* A15 Ti3Ir (Pm-3n): rVV10 atomic volume 16.0 Å^3/atom [experiment: volume 15.71 Å³/atom (diffraction)]
* C14 GdRu2: vdW-DF-cx atomic volume 17.4 Å^3/atom